First-principles data

According to PBEsol, Al3RhTi2 (P3m1) has a bulk modulus B0 of 119 GPa.
At the SCAN+rVV10 level, MnGe2I6 (C2/m) (on the lattice of MgGe2I6) shows a highest spin magnetic moment among all atomic sites of 4.471 μB.
When unstrained C2CaMgO6 (R-3) is measured, the volume is 10.69 Å³/atom (diffraction). At the PET-OMAD-S (machine-learned potential) level, dolomite (C2CaMgO6) (+0.5% uniaxial strain along [0001]) shows an average volume per atom of 11 Å³/atom.
As measured, unstrained SiO2 (amorphous, fused quartz fiber) has a density of 2.2 g/cm³. As measured, unstrained SiO2 (β-cristobalite, I-42d) has a = 5.07, c = 7.17 Å. At the r2SCAN level, beta-cristobalite silica (I-42d) (+1.5% biaxial strain in the (100) plane) shows a unit cell dimension c of 7.435 Å, a theoretical density of 2.137 g/cm³, a mean nearest-neighbour distance of 1.613 Å, a shortest Si–neighbor distance in the first coordination shell of 1.612 Å and a maximum first-shell Si–neighbour separation r_max of 1.615 Å.
According to MACE-MPA-0 (machine-learned potential), AlInMgO4 (R3m) (+2% uniaxial strain along [0001], other dimensions held) has an E_strained − E_unstrained of 3.610 meV per atom and a uniaxial stress (tension positive) of 4.931 GPa.
According to rMS-RPBEl, In5N3P2 (R-3m) has a density of states within about 0.2 eV of the Fermi energy of 0.227 states/eV per atom.
At the rVV10 level, Br2ILa (R-3m) shows an orientationally averaged effective hole mass (harmonic average) of 1.124 m0.
According to r2SCAN, As4Au4GeSn3 (P1) has a highest Γ-point phonon frequency of the simulation cell of 240.1 cm^-1 and an energy of mixing ΔE_mix (reference states: AuSnAs and AuGeAs, both in space group C2) of 7.456 meV per atom.
According to r2SCAN, C2SSiV4 (P-6m2) (on the lattice of Ti4SiC2S) has a phonon resistivity ρph perpendicular to c at room temperature of 60.30 μΩ cm, a phonon-limited resistivity along the c axis at room temperature of 145.0 μΩ cm, an electron-phonon coupling parameter of 0.892 and an electronic mean free path ℓ at room temperature of 1.705 nm.
According to r2SCAN, HgGa4Sb4Te (R3m) has an enthalpy of formation of -0.2 eV per atom.
According to PBEsol, Ge2LuNi2 (Fmmm) has an average volume per atom of 15 Å³/atom.
According to BEEF-vdW, AuS2Sb (Pm) has a minimum optical phonon frequency ω_min at the Γ point (imaginary modes negative) of 57.83 cm^-1.